First-principles data

Task: estimate the AM05 result for SnNb$_{2}$O$_{6}$ (tin niobate) (C2/c).
Answer: computed band gap 1.77 eV
Measurements on SnNb2O6 (C2/c) find a band gap of 2.4 eV.

Q: What does GGA-PBEsol give for EuMg$_{2}$Sb$_{2}$ (P$\bar{3}$m1)?
A: The computed band gap is 0.00 eV.

Task: estimate the r2SCANh result for Ba$_{3}$NiTa$_{2}$O$_{9}$ (barium nickel tantalate) (P$\bar{3}$m1).
Answer: computed band gap 4.59 eV

Q: What does G0W0 from r2SCAN give for KAg$_{2}$SbS$_{3}$ (P$\bar{1}$) (based on the r2SCAN crystal structure)?
A: The computed band gap is 2.80 eV.

Task: estimate the revPBE result for CdCl2-type cobaltous chloride (remark: it relaxed far from the starting structure).
Answer: computed band gap 0.56 eV
Experiment gives it an optical gap of 3.35 eV (single crystal, charge-transfer absorption edge).

Q: What does HSE give for InCl$_{3}$ (indium trichloride) (C2/m)?
A: The computed band gap is 5.18 eV.

Q: What does optB88-vdW give for ZrSnS$_{3}$ (Pnma)?
A: The computed band gap is 1.01 eV.
In experiments on it, the band gap is 1.16 eV (powder, optical measurement).

Task: estimate the HSE result for SbSBr (Pnma).
Answer: computed band gap 2.48 eV
In experiments on it, the optical gap is 2.2 eV (approximate, light absorption).

Q: What does QSGW with the vertex give for scheelite-type CaMoO4 (I41/a) (on the r2SCAN structure)?
A: The computed band gap is 6.54 eV.
In the lab, it shows a band gap of 3.87 eV (powder, optical band gap).

Q: What does GGA-PBE give for Eu$_{2}$ZnGe$_{2}$OS$_{6}$ (P$\bar{4}$2$_{1}$m)?
A: The computed band gap is 0.00 eV.
As measured, Eu2ZnGe2OS6 (P-421m) has a band gap of 2.35 eV (powder, diffuse reflectance).

Q: What does r2SCAN0 give for orthoferrite YFO?
A: The computed band gap is 5.14 eV.
In experiments on it, the band gap is 2.58 eV.

Task: estimate the r2SCANh result for hexagonal lanthanum oxysulphide.
Answer: computed band gap 4.02 eV

Q: What does G0W0 from HSE06 give for beta-NaFeO2-type lithium gallium disulfide (based on the r2SCAN crystal structure)?
A: The computed band gap is 5.11 eV.
In the lab, it shows a band gap of 4.15 eV.

Task: estimate the BEEF-vdW result for Ba$_{2}$SmInTe$_{5}$ (Cmc2$_{1}$) (remark: 4f levels left out).
Answer: computed band gap 0.70 eV

Q: What does MS2 give for CoCO$_{3}$ (cobaltous carbonate) (R$\bar{3}$c)?
A: The computed band gap is 1.96 eV.

Task: estimate the HSE result for corundum-type Mg$_{4}$Nb$_{2}$O$_{9}$.
Answer: computed band gap 5.38 eV

Q: What does CAM-B3LYP give for defect chalcopyrite HgIn$_{2}$Te$_{4}$ (I$\bar{4}$) (using the r2SCAN-rVV10 relaxed structure)?
A: The computed band gap is 3.51 eV.
Measurements on it find a band gap of 0.86 eV.

Q: What does G0W0 from r2SCAN give for ZnAs (Pbca) (on the r2SCAN structure)?
A: The computed band gap is 0.90 eV.
Experiment gives it a band gap of 0.9 eV (diffuse reflectance).

Task: estimate the r2SCAN0 result for Ca$_{3}$WO$_{6}$ (tricalcium tungstate) (P2$_{1}$/c).
Answer: computed band gap 5.86 eV
As measured, it has a band gap of 3.6 eV (powder, diffuse reflectance).

Task: estimate the PBE0 result for NaYTe$_{4}$O$_{10}$ (P4$_{2}$/nbc) (based on the r2SCAN crystal structure).
Answer: computed band gap 5.23 eV

Q: What does r²SCAN give for orthorhombic silicon(IV) selenide (Ibam)?
A: The computed band gap is 2.32 eV.
Measurements on SiSe2 (phase not stated) find a band gap of 2.4 eV.

Task: estimate the r2SCAN+rVV10, corrected for spin-orbit coupling result for rock-salt PbSe (Fm-3m).
Answer: computed band gap 0.00 eV
As measured, it has a band gap of 0.26 eV (295 K, optical absorption edge).

Q: What does r2SCANh give for chalcopyrite silver selenogallate (I$\bar{4}$2d) (based on the r2SCAN crystal structure)?
A: The computed band gap is 1.41 eV.
Measurements on AgGaSe2 (I-42d) find a band gap of 1.83 eV.

Task: estimate the r2SCAN0 result for LiMgVO$_{4}$ (Cmcm).
Answer: computed band gap 6.32 eV
Measurements on it find a band gap of 3.43 eV (powder, UV-Vis diffuse reflectance).

Q: What does r2SCAN0 give for AgSbO$_{3}$ (silver metaantimonate) (Fd$\bar{3}$m)?
A: The computed band gap is 3.45 eV.
In experiments on it, the band gap is 2.3 eV (powder, spectroscopic ellipsometry).

Task: estimate the G0W0 from PBE result for CsTmZnTe$_{3}$ (Cmcm) (using the r2SCAN-rVV10 relaxed structure) (remark: 4f levels left out).
Answer: computed band gap 2.50 eV

Task: estimate the r2SCAN0 result for SrCd$_{2}$Sb$_{2}$ (P$\bar{3}$m1) (using the r2SCAN-rVV10 relaxed structure).
Answer: computed band gap 1.44 eV

Q: What does G0W0 from PBE give for KBiSe$_{2}$ (R$\bar{3}$m) (using the r2SCAN-rVV10 relaxed structure)?
A: The computed band gap is 1.82 eV.
As measured, it has an optical gap of 1.09 eV (at room temperature, by diffuse reflectance, on a powder).

Q: What does vdW-DF-cx give for LiCaAlF6 (P-31c)?
A: The computed band gap is 8.00 eV.
When it is measured, the band gap is 12.65 eV (single crystal, synchrotron VUV reflection and luminescence excitation spectra).

Q: What does CAM-B3LYP give for K$_{4}$Ge(P$_{2}$S$_{6}$)$_{2}$ (C2/c) (using the r2SCAN-rVV10 relaxed structure)?
A: The computed band gap is 5.95 eV.
As measured, K4Ge(P2S6)2 (monoclinic) has a band gap of 3.0 eV (single crystal).

Q: What does LAK give for Zn$_{2}$In$_{2}$S$_{5}$ (R3m)?
A: The computed band gap is 0.38 eV.
As measured, Zn2In2S5 (R3m) has a band gap of 2.65 eV (IIIa, 77 K, direct, E perpendicular to c, reflection).

Task: estimate the optB88-vdW result for perovskite barium zirconium trisulfide (Pnma).
Answer: computed band gap 1.07 eV
Measurements on it find a band gap of 1.81 eV (distorted perovskite, ceramic, 300 K, photoluminescence).